Na2ThAs2 in P-3m1, trigonal was studied in PBEsol+D4+SOC, where its calculated band gap Eg equals 1.16 eV. Within GW (G0W0@r2SCAN), ScInAlN3 in P3m1, trigonal is found to have a calculated band gap Eg of 2.99 eV. Within PBEsol+DMFT, BeAg2TiSe4 in I-4 (at 2 GPa) is found to have a largest lasting magnetic moment of any d shell in the paramagnetic regime of 0.059 μB and a maximum instantaneous local moment of a d shell of 1.492 μB. K2ZrH6 in P-62m, hexagonal was studied in HSE06, where its mean atomic volume equals 12.9 Å³/atom. Within rVV10, 2H-tungsten disulphide (remark: without LO-TO splitting) is found to have a maximum zone-center phonon frequency (no LO-TO splitting) of 418 cm^-1. Experimentally, it has a highest zone-centre phonon of 438 cm⁻¹ (at 300 K, by infrared reflectance, on a pressed pellet). B19 MoIr in Pmma was studied in MACE-MPA-0 (machine-learned potential), where its formation energy equals -0.33 eV/atom. Within revTPSS, hafnium orthosilicate (HfSiO4) in I4_1/amd, tetragonal is found to have a formation energy of -3.23 eV/atom. When HfSiO4 (I41/amd) is measured, the formation enthalpy is -3.542 eV/atom (powder, 298 K, drop solution calorimetry). Within PBEsol, Er2BiTe in R-3m, rhombohedral is found to have a mean atomic volume of 30.5 Å³/atom. Ta3Nb2Au in P4/mmm, tetragonal was studied in PBEsol, where its mean atomic volume equals 17.5 Å³/atom. Within AM05, Ga3N2As in P3m1, trigonal (under biaxial strain of +2% in the (10-10) plane) is found to have an electronic DOS in a window of about ±0.4 eV centered on the Fermi energy of 0.111 states/eV per atom. Within optB86b-vdW, YRu2GeSi in I4mm, tetragonal is found to have a formation energy of -0.75 eV/atom. Co2FePb in Fm-3m, cubic was studied in PBEsol, where its formation energy equals 0.35 eV/atom. Ba5V4O15 in P-3m1 was studied in PBEsol+U, where its calculated minimum vertical band gap equals 1.530 eV. Within GFN1-xTB (tight binding), AlB4N5 in Imm2, orthorhombic (+2% biaxial strain parallel to (001), zero out-of-plane strain) is found to have an elastic strain energy of 11.66 meV per atom and a mean in-plane stress (negative in compression) of 13.02 GPa. Within r2SCAN+rVV10, BaSrCuGa in R3m, rhombohedral is found to have a mean atomic volume of 35.1 Å³/atom. CaPtCu4 in P-6m2, hexagonal was studied in HSE06, where its electronic DOS in a window of about ±0.2 eV centered on the Fermi energy equals 0.266 states/eV per atom. Sn2F3Cl in Cmcm, orthorhombic was studied in PBEsol+D3 (remark: doubtful: it includes the strain energy of another functional's geometry), where its formation energy equals -1.96 eV/atom. Within r2SCAN, Be4Se3O in P-43m, cubic (uniaxial strain ε = +1% along [110]) is found to have a wavenumber of the lowest-lying optical phonon at the Brillouin zone centre (negative if imaginary) of 153.7 cm^-1, a mean high-frequency relative permittivity of 5.478 and a long-wavelength index of refraction (isotropic average) of 2.341. Within B3PW91, Be3HgTe4 in P-43m (+3% biaxial strain in the (110) plane, other dimensions held) is found to have a calculated minimum vertical band gap of 2.053 eV. BaAg2GaS4 in I-42m was studied in MACE-MPA-0 (machine-learned potential), where its mean atomic volume equals 23.6 Å³/atom. CaGaSiN in P4/nmm, tetragonal was studied in PET-OMAD-S (machine-learned potential), where its mean atomic volume equals 16.6 Å³/atom. Within PBEsol, SrLaAg2Sn2 in P-3m1, trigonal is found to have a B0 of 51 GPa. InAl3As4 in Pmm2 was studied in AFQMC, where its E_coh per atom equals 3.700 eV/atom. Within r2SCAN+D3(BJ)-ATM, LaLu3Se4F4 in Imm2, orthorhombic is found to have an electron effective mass of 0.38 m_e. Within HISS, Ag2CoSnS4 in I-42m, tetragonal (under biaxial strain of -1.6% in the (100) plane) is found to have a highest spin moment of any atom of 2.642 μB, an elastic strain energy of 1.995 meV per atom and a mean in-plane stress (negative in compression) of -0.883 GPa. SrLaAu2P2 in P-3m1 was studied in PBEsol, where its wavenumber of the lowest-lying optical phonon at the Brillouin zone centre (negative if imaginary) equals 62.19 cm^-1. Hf2RhCu3 in P4mm, tetragonal (pressurized to 4 GPa) was studied in vdW-DF3-opt1, where its electronic DOS in a window of about ±0.2 eV centered on the Fermi energy equals 0.495 states/eV per atom. Within r2SCAN, Al4As3Sb in P3m1 is found to have a wavenumber of the lowest-lying optical phonon at the Brillouin zone centre (negative if imaginary) of 50.49 cm^-1, a lattice thermal conductivity at room temperature, averaged over x, y and z of 44.69 W m⁻¹ K⁻¹, a phonon thermal conductivity perpendicular to the c-axis at room temperature of 51.89 W m⁻¹ K⁻¹ and a direction-averaged lattice contribution to the thermal conductivity at room temperature with every element isotopically pure of 45.24 W m⁻¹ K⁻¹. lithium hydroselenide (LiHSe) in Cc, monoclinic (uniaxial strain ε = -0.8% along [001]) was studied in PET-OMat-S (machine-learned potential) (remark: without LO-TO splitting), where its maximum zone-center phonon frequency (no LO-TO splitting) equals 2295 cm^-1. Ba2LaSbO6 in R-3 was studied in r2SCAN, where its calculated minimum vertical band gap equals 4.844 eV. Within HSE06, HfTiNbN3 in I4mm, tetragonal (pressurized to 4.5 GPa) is found to have a mean atomic volume of 10.5 Å³/atom. Within HSE06, Ru2RhNiAl4 in Pmm2, orthorhombic is found to have a mean atomic volume of 12.8 Å³/atom.